Formula & Symmetry & Case & measured & Method & Remark & Result \\
\hline
Ta$_2$MoN$_3$ & P$\bar{6}$m2, #187 & As$_{N}$ center (next to 6 Ta), 1 of 12 replaced & - & PET-OMAD-S (machine-learned potential) & - & substitution energy 5.4 eV \\
Cs$_2$Rb$_2$Cd$_4$SbAs$_3$ & I4mm, #107 & - & - & DFT-r2SCAN & - & transverse speed of sound in a polycrystal 1.515 km/s; elastic Debye temperature 157.4 K \\
In2GeSiO7 & Cm & neutral Si-on-Ge antisite, 44-atom cell, from the pure elements & - & optB88-vdW & doubtful: it includes the strain energy of another functional's geometry & formation energy -3.9 eV \\
Sr$_2$SnO$_4$ & P4$_2$/ncm, #138 & Ge$_{Sn}$ center, 1 of 4 replaced & undoped Sr2SnO4 (Cmce): optical gap = 4.6 eV (roughly, at an unstated temperature, by optical absorption) & TM & - & calculated widest gap near the Fermi level 3.071 eV; calculated gap between filled and empty levels 3.071 eV \\